DFT results

Cu3Ni (R-3m) by DFT (PBEsol) → E$_{form}$ 0.1 eV atom⁻¹
ordered ScClI$_{0.5}$Br$_{1.5}$ (P1) by HSE06+D3 → calculated energy gap 3.9 eV
ordered Mg$_{0.25}$Zn$_{0.25}$Cd$_{0.5}$Te (Cm), +1.5% biaxial strain in the (010) plane by HSE06 hybrid DFT → calculated smallest valence-to-conduction band gap at the same k-point 1.798 eV
Co$_3$PtSr$_2$ (R$\bar{3}$m) by MACE-MPA-0 (machine-learned potential) → minimum optical phonon frequency ω$_{min}$ at the Γ point (imaginary modes negative) 46.25 cm^-1
Mg$_3$NZn (Pm$\bar{3}$m) by SevenNet-0 (machine-learned potential) (remark: without LO-TO splitting) → highest phonon wavenumber at q = 0 (without LO–TO splitting) 300 cm^-1
Ag$_2$BiTe$_4$Y (P2/m) by r2SCAN meta-GGA (remark: doubtful: the gap is so narrow that the bands may be crossed or inverted) → calculated smallest valence-to-conduction band gap at the same k-point 0.748 eV
AsCuNa$_2$ (Cmcm) by DFT (PBEsol) (remark: without LO-TO splitting) → highest phonon wavenumber at q = 0 (without LO–TO splitting) 298 cm^-1
Cs5AuBr4 (I4/mmm) by PET-OMat-S (machine-learned potential) → minimum optical phonon frequency ω$_{min}$ at the Γ point (imaginary modes negative) 13.85 cm^-1
AgAlO2 (I-42d) by DFT (PBEsol) → V/N 13 A^3/atom [measured: AgAlO2 (P63/mmc): volume 11.09 Å³/atom (diffraction)]
RbLiCdF6 (P312) by PET-MAD-S 1.6 (machine-learned potential) (remark: without LO-TO splitting) → highest phonon wavenumber at q = 0 (without LO–TO splitting) 463 cm^-1
HfN$_2$Nb (P6$_3$/mmc), on the lattice of HfZrN2 by DFT (PBEsol) (remark: doubtful) → ρ$_{ph}$(300 K) in the ab plane 170.1 micro-ohm cm, c-axis ρ$_e$-ph at 300 K 87.32 micro-ohm cm, λ$_e$-ph 2.982, electron MFP at 300 K 0.794 nm
MoSTe (R3m), +2% biaxial strain in the (0001) plane, other dimensions held by GW (G₀W₀@r2SCAN) → calculated energy gap 0.7 eV
Ga3AlPAs3 (R3m), at 4 GPa by r2SCAN meta-GGA → calculated smallest valence-to-conduction band gap at the same k-point 1.671 eV
H-phase AlNTi$_2$, +1% biaxial strain in the (0001) plane, other dimensions held by HSE06 hybrid DFT (remark: without LO-TO splitting) → highest phonon wavenumber at q = 0 (without LO–TO splitting) 599 cm^-1
I$_3$Li$_7$O$_2$ (I4/mmm), on the lattice of Li7O2Br3 by vdW-DF3-opt1 → calculated energy gap 4.4 eV
As$_5$Ga$_6$P (P3m1) by GFN1-xTB (tight binding) → V/N 24 A^3/atom
Pt$_2$SnSrZn (I$\bar{4}$m2) by DFT-LDA → V/N 21 A^3/atom
Ga$_2$SSe$_2$ (Cc) by r2SCAN meta-GGA (remark: without LO-TO splitting) → highest phonon wavenumber at q = 0 (without LO–TO splitting) 391 cm^-1
SeTiY (P4/nmm) by r2SCAN+SOC → electronic DOS in a window of about ±0.2 eV centered on the Fermi energy 0.401 states/eV per atom, maximum local spin moment 0.685 μ_B, largest absolute orbital contribution to an atom's magnetic moment 0.015 μ_B
Mo2ZrN (Cmmm) by rev-vdW-DF2 → electronic DOS in a window of about ±0.2 eV centered on the Fermi energy 0.848 states/eV per atom, avg. Fermi velocity v$_F$ 3.340 10⁵ m/s
Au$_5$La (P6/mmm) by PET-OMat-S (machine-learned potential) → K$_0$ 105 GPa
Al$_2$GaSb$_3$ (Pmn2$_1$) by r2SCAN meta-GGA → a-axis lattice constant 4.362 Å, cell length b 13.09 Å, length of lattice vector c 6.152 Å, calculated density 4.625 g/cm³, mean NN distance 2.664 Å
Ba$_2$HfS$_4$ (I4/mmm) by r2SCANh → calculated energy gap 1.7 eV
BiKSSe (R3m) by DFT (PBEsol) → minimum optical phonon frequency ω$_{min}$ at the Γ point (imaginary modes negative) 70.72 cm^-1, relative permittivity ε$_r$ (electronic contribution, averaged over directions) 8.558, mean phonon thermal conductivity κ$_{ph}$ at a temperature of 300 K 1.886 W m-1 K-1, lattice contribution to the thermal conductivity normal to the c axis at 300 K 2.214 W m-1 K-1, phonon thermal conductivity along the c-axis at 300 K 1.230 W m-1 K-1, isotropic average of the lattice thermal conductivity tensor at 300 K in the absence of isotopic disorder 1.892 W m-1 K-1
ordered Ga$_{0.25}$Al$_{1.75}$NAs (R3m) by r2SCAN meta-GGA → electronic DOS in a window of about ±0.4 eV centered on the Fermi energy 0.075 states/eV per atom
gallium(II) oxide (GaO) (Imm2), -1% uniaxial strain along [010] by r2SCAN meta-GGA → strain energy 0.464 meV per atom, axial stress under uniaxial loading (tensile positive) -0.978 GPa
silver hexafluorotantalate (AgTaF$_6$) (R$\bar{3}$m) by G0W0+BSE → exciton binding energy (lowest direct state) 2.683 eV, BSE refractive index at 589 nm 1.595
CsInO$_2$ (R$\bar{3}$m) by MACE-MPA-0 (machine-learned potential) → arithmetic mean of the Voigt and Reuss shear moduli 38.61 GPa, E$_{VRH}$ 99.62 GPa, single-crystal elastic constant C11 154.6 GPa, single-crystal elastic constant C12 70.58 GPa, single-crystal elastic constant C13 35.37 GPa, single-crystal elastic constant C33 130.6 GPa
Mo$_2$N$_6$W (C222) by MACE-MPA-0 (machine-learned potential) → V/N 21 A^3/atom
SSnTe (C2/m), +0.8% biaxial strain in the (100) plane by r2SCAN meta-GGA → electronic DOS in a window of about ±0.2 eV centered on the Fermi energy 0.153 states/eV per atom
ordered VW$_{0.5}$Mo$_{0.5}$ (Fm$\bar{3}$m), at 6 GPa by PET-MAD-S 1.6 (machine-learned potential) → V/N 14 A^3/atom
Y3Sc2InN6 (C2/m), +1.2% uniaxial strain along [010] by DFT (PBEsol) (remark: doubtful) → relative permittivity ε$_r$ (electronic contribution, averaged over directions) 10.42, isotropically averaged refractive index n(λ → ∞) 3.227